DFT (r2SCAN) run on VZrGe₂ in P4/mmm, no. 123 (remark: doubtful) finished: volume per atom = 18.7 Å^3/atom
PBE+D4 run on AuGa2 in Fm-3m, -1.5% uniaxial strain along [001] finished: volume per atom = 18.9 Å^3/atom [experiment: unstrained AuGa2 (Fm-3m): volume = 18.57 Å³/atom (diffraction)]
GFN1-xTB (tight binding) run on B20 CoSi finished: volume per atom = 11.5 Å^3/atom
DFT (r2SCAN) run on hcp Ag in P63/mmc finished: volume per atom = 17.3 Å^3/atom [experiment: volume = 17.81 Å³/atom (diffraction)]
DFT (PBE) run on zinc-blende ZnS in F-43m, -1.2% biaxial strain in the (001) plane finished: volume per atom = 19.9 Å^3/atom [experiment: unstrained ZnS (F-43m): volume = 19.84 Å³/atom (diffraction)]
PET-OMat-S (machine-learned potential) run on Mo2RhAl5 in P4/mmm finished: volume per atom = 15.1 Å^3/atom
AM05 run on fcc K finished: volume per atom = 74.2 Å^3/atom [experiment: K (Im-3m): volume = 71.77 Å³/atom (66 K, diffraction)]
DFT (PBEsol) run on HgCd₂SeTe₂ in I4̄m2, no. 119 finished: volume per atom = 32.3 Å^3/atom